First-principles data

With r2SCAN+D4, we obtain for Al4Te2SeS (space group P3m1) (remark: doubtful: it includes the strain energy of another functional's geometry) a formation enthalpy of -0.62 eV/atom.
Calculations on ordered BaHg<sub>0.5</sub>Zn<sub>0.5</sub>O<sub>2</sub> (space group P2) with DFT-LDA yield a hole effective mass (harmonic mean over directions) of 5.023 mₑ.
Calculations on ordered In<sub>0.2</sub>Ga<sub>0.4</sub>Al<sub>0.4</sub>Sb (space group Imm2) ((100) in-plane biaxial strain of -2%) with DFT (PBEsol) yield a V/N of 29.2 Å³/atom.
With SevenNet-l3i5 (machine-learned potential), we obtain for TaNb<sub>2</sub>P<sub>3</sub> (space group Amm2) a formation enthalpy of -1.01 eV/atom.
With GFN1-xTB (tight binding), we obtain for NbMoS<sub>3</sub>Se (space group P3m1) a V/N of 17.3 Å³/atom.
Calculations on MnGa (space group P213) with PET-OMat-S (machine-learned potential) yield a V/N of 14.0 Å³/atom.
Calculations on ordered Pb<sub>4</sub>CdS<sub>2.5</sub>Te<sub>2.5</sub> (space group Cm) (+1% uniaxial strain parallel to [100]) with DFT (r2SCAN) yield an electron effective mass m* of 0.29 mₑ.
Calculations on Ruddlesden-Popper Ba<sub>2</sub>ZrS<sub>4</sub> ((001) in-plane biaxial strain of +1%) with HSE06@PBE yield a computed E<sub>g</sub> of 1.62 eV.
With DFT (PBEsol), we obtain for nickelous oxide (space group Cmc2<sub>1</sub>) a computed E<sub>g</sub> of 0.00 eV. In experiments on NiO (Fm-3m), the optical gap is 3.8 eV (at an unstated temperature, by optical reflectance).
With DFT (PBE), we obtain for a sheet of Mo2ReS3Se3 (-1% biaxial strain in its plane) a density of states within about 0.2 eV of the Fermi energy of 0.480 states/eV per atom, an energy difference ΔE with respect to the unstrained lattice of 2.395 meV/atom and an average in-plane stress (tensile positive) of -1.056 N/m.
With DFT (PBEsol), we obtain for Ge<sub>2</sub>SbNbO<sub>6</sub> (space group Amm2) a ρ of 5.034 g/cm³, a mean nearest-neighbor separation of 1.944 Å, a cell parameter a of 6.266 Å, a b lattice parameter of 3.684 Å, a unit-cell edge length c of 13.03 Å and a Ge-site bond length averaged over the 5 nearest neighbours of 2.282 Å.
With DFT (PBE), we obtain for Y3InN4 (space group C2/m) (C2/m order with 46% unlike pairs) a V/N of 14.4 Å³/atom.